Formula	Space group	System	experiment	Method	Atomic volume [Å³/atom]
GaInCa6O2	#225	at p = 4 GPa	-	vdW-DF-C09	20
GaAuMg2Se4	#121	at p = 8 GPa	-	PBEsol	22
Ca4IrRh3Ag2	Cm	-	-	r2SCAN	21
NbWSi4	#129	-	-	r2SCAN	14
SnGe3	#115	-	-	PET-MAD-S 1.6 (machine-learned potential)	26
In6AsP2Sb3	C2/m	-	-	r2SCAN+SOC	25
Pt2Si	I4/mmm	+2% uniaxial strain along [001]	unstrained Pt2Si (I4/mmm): volume = 15.49 Å³/atom (diffraction)	MACE-MPA-0 (machine-learned potential)	16
GaInPSb	#160	under uniaxial strain of +3.6% in the [0001] direction	-	WC	28
Ir3CoSb4S4	#146	-	-	r2SCAN	18
PbSnSSe	P2/m	-1.5% uniaxial strain along [100]	-	r2SCAN	27
rock-salt VC	#225	-	volume = 9.14 Å³/atom (diffraction)	r2SCAN-L	9
AgInGa4Te4Se4	P-42m	-	-	r2SCAN	29